First-principles data

TaVO4 (space group I-4m2, no. 119)
functional: PBEsol
magnetic moment: 0.32 μB per atom

MnP-type iron monophosphide, +2% biaxial strain parallel to (010)
functional: WC
magnetic moment: 0.00 μB per atom

CrSb2 (space group Fdd2)
functional: LAK
magnetic moment: 0.00 μB per atom
lab value: CrSb2 (I4/mcm): saturation moment per atom 0.4 μB (saturation moment)

CrN (space group I4/mmm), +1.2% biaxial strain in the (100) plane
functional: PBEsol
magnetic moment: 0.00 μB per atom

InMnNi2 (space group Fm-3m, no. 225)
functional: optB86b-vdW
magnetic moment: 1.05 μB per atom
lab value: saturation moment per atom 1.1 μB (powder, ground-state spontaneous magnetisation)

V2SiO2, sheet
functional: PBEsol
magnetic moment: 0.18 μB per atom

VHfS4 (space group P-6m2, no. 187), -0.8% biaxial strain parallel to (0001)
functional: LDA
magnetic moment: 0.11 μB per atom

NaLi2MnF6 (space group P21/c)
functional: PBE+U
magnetic moment: 0.40 μB per atom

NiPd (space group P-6m2, no. 187), -0.75% biaxial strain parallel to (10-10)
functional: PBE
magnetic moment: 0.56 μB per atom

MnNa5O5 (space group C2/c, no. 15), ferromagnetic (001) planes stacked antiferromagnetically
functional: PBEsol
magnetic moment: 0.00 μB per atom

Cr3CN2 (space group Immm, no. 71)
functional: SCAN
magnetic moment: 1.17 μB per atom

Ru2BiTiO6 (space group R3, no. 146)
functional: r2SCAN
magnetic moment: 0.10 μB per atom

FePtPdNi (space group Pmmm)
functional: vdW-DF-cx
magnetic moment: 1.16 μB per atom

NiAs-type MnSe (space group P63/mmc)
functional: PBE0
magnetic moment: 0.00 μB per atom

Ti3VO8 (space group P-4m2)
functional: RPBE
magnetic moment: 0.08 μB per atom

Al3VAg4O8 (space group R-3m, no. 166)
functional: r2SCAN
magnetic moment: 0.12 μB per atom

LiLaVAs2 (space group Pmmm), +1.2% biaxial strain in the (100) plane
functional: rSCAN
magnetic moment: 0.49 μB per atom

Ni3Pd (space group Cmmm, no. 65)
functional: r2SCAN
magnetic moment: 0.64 μB per atom
lab value: Ni0.75Pd0.25 (alloy, Fm-3m): saturation moment per atom 0.59 μB

FeCrAs2 (space group Pmc21, no. 26)
functional: PBEsol
magnetic moment: 0.53 μB per atom

VMoSe4 (space group P-6m2, no. 187)
functional: rev-vdW-DF2
magnetic moment: 0.14 μB per atom

Al2NiTi (space group I4/mmm, no. 139)
functional: PBE
remark: doubtful
magnetic moment: 0.27 μB per atom

L12 FePd3 (space group Pm-3m, no. 221)
functional: PBEsol
magnetic moment: 1.07 μB per atom
lab value: net moment 1.1 μB/atom (reduced to 0 K, by magnetic induction measurements)

spinel cadmium chromite, ferromagnetic (001) planes stacked antiferromagnetically
functional: PBE+U
magnetic moment: 0.00 μB per atom

CuNi (space group P-6m2, no. 187)
functional: revPBE
magnetic moment: 0.09 μB per atom

V2Cd2CaO7 (space group Cmc21, no. 36)
functional: r2SCAN
magnetic moment: 0.00 μB per atom

VTi2Ca3O9 (space group Cmcm, no. 63)
functional: r2SCAN
magnetic moment: 0.07 μB per atom

Hg8PdV3 (space group P4/mmm, no. 123)
functional: optB88-vdW
magnetic moment: 0.79 μB per atom

Mn4SeTe3 (space group P4mm)
functional: optB88-vdW
remark: not the ground state
magnetic moment: 0.75 μB per atom

SrFe2HfO6 (space group R3), +3% biaxial strain in the (0001) plane
functional: r2SCAN
magnetic moment: 0.00 μB per atom

CrTiCN (space group P4/mmm)
functional: PW91
remark: not the ground state
magnetic moment: 0.51 μB per atom

tetragonal bilayer strontium ruthenate, -1.5% axial strain in the [110] direction
functional: PBE
magnetic moment: 0.33 μB per atom

FeLiSbO4 (space group Imma, no. 74)
functional: PBE+U
magnetic moment: 0.00 μB per atom